DFT results

formula & space group & case & method & result & experimental value \\
\hline
In3GaP3Sb & Pm & - & r2SCAN & lattice constant a 7.303 Å; lattice constant b 4.198 Å; lattice constant c 7.340 Å; density 4.921 g/cm³; mean distance to the nearest neighbour 2.511 Å; β of the conventional cell 109.5 ° & - \\
ordered CdS0.5Te0.5 & Pmn2_1 & 1 GPa & HSE06 & lattice constant a 4.368 Å; lattice constant b 8.782 Å; lattice constant c 6.132 Å; density 5.429 g/cm³; mean distance to the nearest neighbour 2.604 Å; shortest distance from Cd to its first shell of neighbours 2.533 Å & - \\
TiRuNi2 & P4/mmm & - & r2SCAN & lattice constant a 3.616 Å; lattice constant c 3.760 Å; density 8.997 g/cm³; mean distance to the nearest neighbour 2.557 Å & - \\
Sn4S2SeTe & C2/m & - & r2SCAN & lattice constant a 14.10 Å; lattice constant b 4.249 Å; lattice constant c 7.320 Å; density 5.724 g/cm³; mean distance to the nearest neighbour 2.918 Å; β of the conventional cell 99.50 ° & - \\
Ag10InSn & C2/m & -1.5% (001) biaxial strain & r2SCAN & lattice constant a 8.367 Å; lattice constant b 8.352 Å; lattice constant c 6.539 Å; density 10.06 g/cm³; mean distance to the nearest neighbour 2.909 Å; shortest distance from Sn to its first shell of neighbours 2.950 Å & - \\
LiScAuAl & F-43m & - & r2SCAN & lattice constant a 6.403 Å; density 6.981 g/cm³; mean distance to the nearest neighbour 2.772 Å & - \\
Ti2PtPdGa2 & P-6m2 & at 12 GPa & PBEsol & lattice constant a 4.305 Å; lattice constant c 5.211 Å; density 10.66 g/cm³; mean distance to the nearest neighbour 2.524 Å & - \\
TiSe2 & Pbcn & - & r2SCAN & lattice constant a 5.727 Å; lattice constant b 7.382 Å; lattice constant c 6.275 Å; density 5.153 g/cm³; mean distance to the nearest neighbour 2.465 Å; shortest distance from Ti to its first shell of neighbours 2.465 Å & TiSe2 (hexagonal, P-3m1): density 5.26 g/cm³ \\
Ba2IrO4 & I4/mmm & -1% uniaxial strain parallel to [110] & r2SCAN & lattice constant a 3.999 Å; lattice constant c 13.38 Å; density 8.239 g/cm³; mean distance to the nearest neighbour 2.213 Å; shortest distance from Ba to its first shell of neighbours 2.685 Å; longest distance from Ba to its first shell of neighbours 2.851 Å & unstrained Ba2IrO4 (K2NiF4-type layered perovskite, tetragonal, I4/mmm): a = 4.03, c = 13.333 Å \\
SrCaAg3In & Cm & - & r2SCAN & lattice constant a 10.99 Å; lattice constant b 4.898 Å; lattice constant c 7.665 Å; density 6.191 g/cm³; mean distance to the nearest neighbour 2.959 Å; mean distance from Sr to its 16 nearest neighbours 3.565 Å & - \\
Cd3HgSb4As4 & R3m & +1.5% (0001) biaxial strain & r2SCAN & lattice constant a 7.937 Å; lattice constant c 17.25 Å; density 7.010 g/cm³; mean distance to the nearest neighbour 2.840 Å; shortest distance from Cd to its first shell of neighbours 2.949 Å; longest distance from Cd to its first shell of neighbours 3.247 Å & - \\
CuHg2BSe4 & I-4 & - & r2SCAN & lattice constant a 5.774 Å; lattice constant c 10.77 Å; density 7.320 g/cm³; mean distance to the nearest neighbour 2.276 Å & - \\